Simulation summary

Task: estimate the r2SCAN result for dimanganese boride [I4/mcm].
Answer: average volume per atom 8.6 A^3/atom
Experimentally, it has a volume of 9.29 Å³/atom (diffraction).

Q: What does MACE-MPA-0 (machine-learned potential) give for CsIrF6 [R-3m] (+0.75% uniaxial strain along [0001])?
A: The average volume per atom is 21.0 A^3/atom.

Task: estimate the PBEsol result for sodium chromite [C2/m].
Answer: average volume per atom 10.0 A^3/atom

Task: estimate the PBEsol result for Na3Ba2SrAsSb2 [Amm2].
Answer: average volume per atom 31.8 A^3/atom